Sr2HfRuO6 (C2/m), N substituting for O (5-fold site), 16.7% N by r2SCAN meta-GGA => average DOS within approximately ±0.4 eV of the Fermi level 0.154 states/eV per atom, spin polarization around the Fermi energy 57.48 %, net spin magnetisation per cell 2.916 Bohr magnetons, maximum spin magnetic moment on a single atom 1.724 Bohr magnetons
VMoW₂S₈ (#156), antimony dopant on a sulfur site (site 6 of 8), 12.5% Sb by PBE+D3(BJ) => average DOS within approximately ±0.4 eV of the Fermi level 0.276 states/eV per atom, spin polarization around the Fermi energy -11.36 %, net spin magnetisation per cell 0.768 Bohr magnetons, maximum spin magnetic moment on a single atom 0.709 Bohr magnetons
Ge2SbGaTe5 (P3m1), neutral Te-on-Ga antisite, 36-atom cell by rev-vdW-DF2 => mean outward NN displacement Δr around the defect 0.132 angstrom, largest displacement magnitude among host-lattice atoms 0.189 angstrom
Th3Ge2 (P4/mbm), (101) surface, 7.3 Å film by DFT (PBEsol) => γ_surf 1.63 J/m2
Al₂Ga₂In₂Sb₅As (#156), far pair by DFT (PBEsol) => computed ε(lowest unoccupied) − ε(highest occupied) 0.000 eV
AlGa₂SbAs₂ (#8) by HSE06@PBE => computed energy gap 0.92 eV
Janus SnSSe by DFT-LDA => volume per atom 23.2 A^3/atom
MgZnO2 (R3m) by PET-OMat-S (machine-learned potential) => volume per atom 12.3 A^3/atom
W₃NbSe₈ (#25), neutral vacancy on the selenium sublattice (site 2 of 4), 24-atom cell by r2SCAN+D3(BJ) => mean outward NN displacement Δr around the defect -0.190 angstrom, largest displacement magnitude among host-lattice atoms 0.261 angstrom
MoFeAl (I4mm), (100) surface, 4.2 Å film by DFT (PBEsol) (remark: doubtful) => mean distance to the closest neighbouring atom 2.363 angstrom, slab thickness between the outermost nuclei 3.395 angstrom, smallest interatomic separation 2.174 angstrom
TiS, (101̄0)-oriented film, about 8 Å thick, with O for the outermost S by r2SCAN meta-GGA => computed energy gap 0.00 eV
BP (#194), neutral vacancy on the phosphorus sublattice, 48-atom cell by r2SCAN+rVV10 (remark: doubtful: the moment doesn't fit the electron count, so bands are partly filled on this k-mesh) => net spin magnetisation per cell 0.852 Bohr magnetons, maximum spin magnetic moment on a single atom 0.065 Bohr magnetons
ordered CuGa₀.₅Al₀.₅O₂ (#164), (112̄0)-oriented surface, 5.9 Å film by r2SCAN+D3(BJ)-ATM => ionization potential (IP) 4.79 eV
ordered Zn₀.₂₅Cd₀.₇₅Te (#221) by r2SCAN meta-GGA => volumetric mass density 6.979 g/cm³, mean distance to the closest neighbouring atom 3.006 angstrom, unit-cell parameter a 6.011 angstrom, mean interatomic distance between cadmium and its 6 nearest neighbouring atoms 3.006 angstrom, mean interatomic distance between zinc and its 6 nearest neighbouring atoms 3.006 angstrom
SiO2 (P6322), neutral Li interstitial, 36-atom cell by DFT (PBE) => largest displacement magnitude among host-lattice atoms 0.487 angstrom
SnSrP (#129), (100)-oriented surface, 8.6 Å film by r2SCAN meta-GGA (remark: doubtful: it includes the strain energy of another functional's geometry) => γ_surf 0.76 J/m2
Ni₂Pd (#164), neutral nickel on the palladium site, 27-atom cell, Pd-rich by SevenNet-0 (machine-learned potential) => defect formation enthalpy ΔHf -0.17 eV
GaAlAsSb (R3m), (11-20) surface, 4.2 Å film by DFT (PBEsol) => mean distance to the closest neighbouring atom 2.461 angstrom, slab thickness between the outermost nuclei 2.891 angstrom, smallest interatomic separation 2.407 angstrom
InAl2GaO6 (R3) by DFT (PBEsol) => volume per atom 9.8 A^3/atom
beta-tin Si (#141), (001)-oriented surface, 4.6 Å film by revPBE => average DOS within approximately ±0.2 eV of the Fermi level 0.415 states/eV per atom
ZrTiSi2 (Pmn21), (100) surface, 7.5 Å film by AM05 => electron work function 3.47 eV
Pb₃NiP₄ (#121), (100)-oriented surface, 14.8 Å film by DFT (PBE) => electron work function 4.23 eV
LiBa3Ru2O9 (P63/mmc), neutral O interstitial, 30-atom cell, from the pure elements by r2SCAN meta-GGA (remark: not the ground state; doubtful: it includes the strain energy of another functional's geometry) => defect formation enthalpy ΔHf 1.39 eV
wurtzite GaAs (#186), (112̄0)-oriented surface, 12.2 Å film by RPBE (remark: doubtful: it includes the strain energy of another functional's geometry) => γ_surf 0.41 J/m2; vs measured: GaAs (F-43m): surface energy = 0.76 J/m² (single crystal, (110) face, double cantilever beam)
β-Ga2O3 (C2/m), (001) surface, 5.7 Å film by DFT (PBE) => γ_surf 0.66 J/m2
rutile MgF₂ (#136), oxygen dopant on a fluorine site, under +1.5% of biaxial strain in the (001) plane, 1 in 16 by PBE+D3(BJ) => net spin magnetisation per cell 1 Bohr magnetons, maximum spin magnetic moment on a single atom 0.987 Bohr magnetons
Pd by MEAM (force field) => volume per atom 14.7 A^3/atom; vs measured: volume = 14.75 Å³/atom (diffraction)
PbCdPd₄La₂ (#164), (101̄0)-oriented surface, 4.0 Å film by DFT (PBEsol) => γ_surf 1.35 J/m2
NbTa3Se8 (C2/m) by DFT (PBEsol) => ΔHf -0.65 eV per atom
ordered Sn₀.₇₅Ge₀.₂₅O₂ (#71), gallium dopant on a tin site (site 1 of 2), 1 in 6 by MACE-MPA-0 (machine-learned potential) => substitution energy 0.78 eV
InTe (#194), free-standing 2D crystal, 1 layer by r2SCAN+rVV10 => computed energy gap 1.97 eV; vs measured: InTe (P63/mmc): band gap = 1.8 eV (film, 2 layers, scanning tunnelling spectroscopy)
ordered Mg₀.₇₅Cd₀.₂₅S₀.₂₅Se₀.₂₅Te₀.₅ (#25) by HSE03 (remark: doubtful: it includes the strain energy of another functional's geometry) => alloy formation enthalpy from the Pmm2 parent compounds Cd₄SSeTe₂ and Mg₄SSeTe₂ 4.344 meV atom⁻¹